First-principles data

* θ-TaN: DFT-r2SCAN bulk modulus 361 GPa [experiment: bulk modulus 351 GPa (powder, in situ high-pressure X-ray diffraction)]
* MgPb₃Sn₂Te₆ (P3m1): DFT-PBEsol bulk modulus 46 GPa
* Nb₃Co (Fm-3m): HISS bulk modulus 198 GPa
* Ga₄PAs₃ (I-42m): PET-OMAD-S (machine-learned potential) bulk modulus 67 GPa
* kesterite Cu₂ZnGeSe₄: SevenNet-l3i5 (machine-learned potential) bulk modulus 59 GPa
* LaSiAl₃ (I4mm): PET-MAD-S 1.6 (machine-learned potential) bulk modulus 85 GPa
* Sr2AuAl7 (P-4m2): MACE-MPA-0 (machine-learned potential) bulk modulus 58 GPa
* SnSi₄C (Imm2): DFT-PBEsol bulk modulus 93 GPa